First-principles data

[r2SCAN] ThNi2Ir3 (P6/mmm): bulk modulus = 240 GPa
[r²SCAN+rVV10] Ge2SeS (P21/m): bulk modulus = 30 GPa
[r2SCAN] Co₃NiPt₅ (I4mm, No. 107): bulk modulus = 230 GPa
[r2SCAN] triphosphorus pentanitride (P₃N₅) (P2₁/c, No. 14): bulk modulus = 128 GPa [experimental value: P3N5 (Imm2): bulk modulus = 116 GPa (powder, synchrotron XRD in a diamond anvil cell to 32.6 GPa)]